Simulation summary

Compound & Space group & System & observed & Theory & Remark & Result \\
\hline
tetragonal IrMn & P4/mmm, #123 & -3% strain applied along the [110] axis & - & DFT-PBE & - & near-Fermi-level density of states (DOS, window half-width ≈ 0.2 eV) 0.907 states/eV per atom; mean Fermi speed 5.166 10⁵ m/s; spin polarization near the Fermi level 15.86 % \\
orthorhombic ordered Ta$_{0.125}$Nb$_{0.875}$C & Fmm2, #42 & - & - & DFT-PBEsol & - & formation energy per atom -0.22 eV/atom \\
tetragonal InPb$_4$Te$_5$ & I4/mmm, #139 & - & - & DFT-PBEsol & - & volume per atom 32.7 Å³/atom \\
tetragonal Ba$_2$FeNbO$_6$ & P4/mmm, #123 & +3% isotropic strain within the (001) plane & - & DFT (LDA) & not the ground state & theoretical electronic band gap 0.00 eV \\
MoSe$_2$ & - & freestanding sheet & - & DFT-PBEsol & - & ionization potential (IP) 5.34 eV \\
orthorhombic IrCu & Cmmm, #65 & - & - & r2SCAN+rVV10 & - & near-Fermi-level density of states (DOS, window half-width ≈ 0.2 eV) 1.030 states/eV per atom; mean Fermi speed 3.945 10⁵ m/s \\
CuAu-ordered GaAs$_{0.5}$Sb$_{0.5}$ & P$\bar{4}$m2, #115 & +2.4% isotropic strain within the (001) plane & - & DFT (r2SCAN) & - & strain component in the direction normal to (001) -2.068 % \\
orthorhombic ordered YTa$_{0.5}$Nb$_{0.5}$O$_4$ & C222, #21 & - & - & PET-MAD-S 1.6+D3(BJ) (machine-learned potential) & - & volume per atom 14.6 Å³/atom \\
monoclinic ordered Si$_{2.5}$Ge$_{0.5}$N$_4$ & Pm, #6 & ε$_{biax}$ = +3% in the (001) plane, all other strains zero & - & PBE+D3 & - & hole eff. mass (directional harmonic avg.) 1.049 m0 \\
rhombohedral Li$_2$BiNbO$_6$ & R3, #146 & +0.5% strain applied along the [0001] axis & - & DFT-PBEsol & doubtful & hole eff. mass (directional harmonic avg.) 2.255 m0 \\
tetragonal InScSe$_2$ & I4/mcm, #140 & - & - & MACE-MPA-0 (machine-learned potential) & - & volume per atom 28.5 Å³/atom \\
wurtzite InAs & - & under 3 GPa pressure & InAs (F-43m) at ambient pressure: density 5.672 g/cm³ (single crystal, 293 K); InAs (wurtzite, P63mc) at ambient pressure: a = 4.274 Å & DFT-PBE & - & a-axis lattice constant 4.280 Å; unit-cell edge length c 7.041 Å; crystal density 5.641 g/cc; average nearest-neighbor distance ⟨d$_{NN}$⟩ 2.626 Å \\
tetragonal Al$_9$PtNi$_2$ & P4/mmm, #123 & - & - & DFT-PBEsol & - & formation energy per atom -0.30 eV/atom \\
rhombohedral ScBi$_2$BO$_6$ & R3, #146 & - & - & DFT-PBEsol & - & effective mass of electrons 1.20 m0 \\
tetragonal Ba$_2$PbSnO$_6$ & P4/mmm, #123 & +1% strain applied along the [110] axis & - & DFT (r2SCAN) & - & volume per atom 15.1 Å³/atom \\
stannite-type Cu$_2$ZnSnS$_4$ & - & - & Cu2ZnSnS4 (I-4): formation enthalpy -467.6 kJ/mol & DFT-PBEsol & - & formation energy per atom -0.50 eV/atom \\
tetragonal LaPbAlTiO$_6$ & P4/nmm, #129 & - & - & SCAN & doubtful: it includes the strain energy of another functional's geometry & formation energy per atom -3.14 eV/atom \\
monoclinic Sc$_3$AlO$_6$ & Cm, #8 & - & - & DFT-PBEsol & - & volume per atom 11.2 Å³/atom \\
cubic ZrPtGe & F$\bar{4}$3m, #216 & under 4 GPa pressure & - & DFT-PBEsol & - & lowest zone-center optical phonon frequency (negative if imaginary) 185.7 cm^-1; ε$_∞$ (isotropic average) 16.88 \\
Gd2SeO & R-3m & - & - & DFT-PBEsol & - & crystal density 9.118 g/cc; average nearest-neighbor distance ⟨d$_{NN}$⟩ 2.571 Å; a-axis lattice constant 3.679 Å; unit-cell edge length c 19.09 Å; average O-site bond length (6 nearest neighbors) 2.476 Å \\
LiMnO2 & P-1 & - & LiMnO2 (Pmmn): formation enthalpy -839.4 kJ/mol (powder, 300 K) & DFT (r2SCAN) & doubtful: it includes the strain energy of another functional's geometry & formation energy per atom -2.22 eV/atom \\
rhombohedral ordered Sc$_{0.5}$In$_{0.5}$N & R$\bar{3}$m, #166 & +2.4% isotropic strain within the (0001) plane & - & PET-OMat-S (machine-learned potential) & - & lowest zone-center optical phonon frequency (negative if imaginary) 126.3 cm^-1 \\
NaLiCl2 & P4/mmm & -1.5% biaxial strain in the (001) plane & - & GW (G₀W₀@PBE) & - & theoretical electronic band gap 8.31 eV \\
orthorhombic BN & Fmm2, #42 & ε$_{biax}$ = +2.4% in the (010) plane, all other strains zero & unstrained BN (phase not stated): band gap 6.4 eV (300 K, indirect) & HSE06@PBE & - & theoretical electronic band gap 4.51 eV \\
orthorhombic CoCuAl$_2$ & Cmme, #67 & ε$_{biax}$ = +3% in the (001) plane, all other strains zero & - & DFT-PBE & - & average nearest-neighbor distance ⟨d$_{NN}$⟩ 2.512 Å; minimum first-shell coordination distance d$_{min}$ of Co 2.504 Å; longest Co bond length in the first coordination shell 3.133 Å \\
monoclinic ordered Ga$_{0.75}$Al$_{0.25}$As & Pm, #6 & - & - & DFT-PBEsol & - & a-axis lattice constant 6.939 Å; lattice parameter b 4.015 Å; unit-cell edge length c 13.21 Å; crystal density 4.836 g/cc; average nearest-neighbor distance ⟨d$_{NN}$⟩ 2.459 Å; interaxial angle β in the conventional cell 90.00 deg \\
BiTe & P-3m1 & on the lattice of SbTe & - & rVV10 & - & elastic tensor component C$_{44}$ 42.10 GPa; ν$_{VRH}$ 0.285 \\
monoclinic Ti$_2$NbVN$_4$ & C2/m, #12 & +1.6% isotropic strain within the (100) plane & - & DFT (r2SCAN) & - & near-Fermi-level density of states (DOS, window half-width ≈ 0.2 eV) 0.449 states/eV per atom; strain energy E$_s$ 7.281 meV atom⁻¹; ⟨σ$_∥$⟩ (tension positive) 7.739 GPa \\
HfZr3O8 & Pmm2 & -1% biaxial strain in the (001) plane & - & MACE-MPA-0+D3(BJ) (machine-learned potential) & - & strain energy E$_s$ 3.904 meV atom⁻¹; ⟨σ$_∥$⟩ (tension positive) -5.549 GPa \\
cubic perovskite PbSnO$_3$ & Pm$\bar{3}$m, #221 & - & PbSnO3 (Fd-3m): volume 15.39 Å³/atom (diffraction) & MACE-MPA-0 (machine-learned potential) & - & volume per atom 14.0 Å³/atom \\
tetragonal ordered PbZr$_{0.5}$Ti$_{0.5}$O$_3$ & P4mm, #99 & - & - & rSCAN & doubtful: it includes the strain energy of another functional's geometry & relative energy vs. the Pmm2 polymorph -8.98 meV atom⁻¹ \\
spinel MgRh$_2$O$_4$ & - & -3% strain applied along the [001] axis & - & DFT-PBEsol & - & strain energy E$_s$ 3.095 meV atom⁻¹; σ (uniaxial, tension positive) -2.675 GPa \\